Simulation summary

When A15 V3Ir (under uniaxial strain of -1.5% in the [001] direction) is calculated with SevenNet-0 (machine-learned potential) (remark: without LO-TO splitting), the highest optical phonon frequency at Γ is 189 cm⁻¹.
We ran DFT (PBEsol) on Ca1 O3 Si1 [Cmcm] (remark: without LO-TO splitting) and found that its highest optical phonon frequency at Γ is 778 cm⁻¹.
When KAuS3 [C2/c] is calculated with HSEsol (remark: without LO-TO splitting), the highest optical phonon frequency at Γ is 465 cm⁻¹.
We ran DFT (r2SCAN) on Ni2 Sc3 Zn1 [P4/mmm] (remark: without LO-TO splitting) and found that its highest optical phonon frequency at Γ is 268 cm⁻¹.
When C4 Hf3 Nb1 [P4/mmm] is calculated with DFT (PBEsol) (remark: without LO-TO splitting), the highest optical phonon frequency at Γ is 660 cm⁻¹.
When ordered AlAs0.4Sb0.6 [R-3m] (-3% (11-20) biaxial strain, out-of-plane dimension fixed) is calculated with PET-OMAD-S (machine-learned potential) (remark: without LO-TO splitting), the highest optical phonon frequency at Γ is 305 cm⁻¹.
When Ir1 Nb2 Ti3 [R-3m] is calculated with DFT (PBEsol) (remark: without LO-TO splitting), the highest optical phonon frequency at Γ is 419 cm⁻¹.
When Cr1 Li2 S4 Ti1 [P2/m] is calculated with DFT (PBEsol) (remark: without LO-TO splitting), the highest optical phonon frequency at Γ is 379 cm⁻¹.
When Au1 Pd3 [I4/mmm] (at p = 8 GPa) is calculated with DFT (r2SCAN) (remark: without LO-TO splitting), the highest optical phonon frequency at Γ is 222 cm⁻¹.
We ran DFT (r2SCAN) on ordered Cs0.5Rb0.5Te [Pmc21] ((001)-plane biaxial strain: -2%) (remark: without LO-TO splitting) and found that its highest optical phonon frequency at Γ is 171 cm⁻¹.
When Al1 As2 B1 [P-4m2] ((100)-plane biaxial strain: -1%) is calculated with DFT (r2SCAN) (remark: without LO-TO splitting), the highest optical phonon frequency at Γ is 639 cm⁻¹.
When Au1 Ni1 Sn1 [I4/mmm] is calculated with SevenNet-0 (machine-learned potential) (remark: without LO-TO splitting), the highest optical phonon frequency at Γ is 177 cm⁻¹.
We ran DFT (r2SCAN) on Bi2 Sn1 Zn1 [I-42d] (under uniaxial strain of +0.75% in the [001] direction) (remark: without LO-TO splitting) and found that its highest optical phonon frequency at Γ is 169 cm⁻¹.
We ran HSEsol+SOC on Hf1 Pd2 Pt1 [P4/mmm] (remark: without LO-TO splitting) and found that its highest optical phonon frequency at Γ is 208 cm⁻¹.
When Bi2 S3 Sb2 Te3 [R-3m] (applied [1-100]–[0001] shear of +4.5%) is calculated with rVV10 (remark: without LO-TO splitting), the highest optical phonon frequency at Γ is 230 cm⁻¹.
When F6 K3 Zn1 [P-1] ((001)-plane biaxial strain: +1.5%) is calculated with DFT (r2SCAN) (remark: without LO-TO splitting), the highest optical phonon frequency at Γ is 453 cm⁻¹.
When I1 Na1 O6 Sr2 [R-3] is calculated with PBEsol+D3(BJ) (remark: without LO-TO splitting), the highest optical phonon frequency at Γ is 730 cm⁻¹. As measured, I1 Na1 O6 Sr2 (P21/c) has a highest zone-centre phonon of 725 cm⁻¹ (powder, Raman spectroscopy).
We ran PET-OMat-S (machine-learned potential) on Mo5 Nb2 Ta1 [I4/mmm] ((001)-plane biaxial strain: -1%) (remark: without LO-TO splitting) and found that its highest optical phonon frequency at Γ is 251 cm⁻¹.
We ran PET-OMat-S (machine-learned potential) on O1 Se1 Zn2 [I-42d] (remark: without LO-TO splitting) and found that its highest optical phonon frequency at Γ is 428 cm⁻¹.
We ran DFT (PBEsol) on Al2 Co3 Ge2 [Immm] (remark: without LO-TO splitting) and found that its highest optical phonon frequency at Γ is 389 cm⁻¹.
We ran DFT (r2SCAN) on Na2LiAg3C6 [R32] (remark: without LO-TO splitting) and found that its highest optical phonon frequency at Γ is 2011 cm⁻¹.
When Cd1 Pb4 S1 Te4 [R3m] is calculated with PET-OMAD-S (machine-learned potential) (remark: without LO-TO splitting), the highest optical phonon frequency at Γ is 187 cm⁻¹.
We ran SevenNet-0 (machine-learned potential) on Cu1 H2 Hf2 [I4/mmm] (remark: doubtful: it relaxed to a cell whose proportions differ from the given one's by over 8%; without LO-TO splitting) and found that its highest optical phonon frequency at Γ is 924 cm⁻¹.
We ran DFT (PBEsol) on Co3 Ni2 Ru1 [P3m1] (remark: without LO-TO splitting) and found that its highest optical phonon frequency at Γ is 307 cm⁻¹.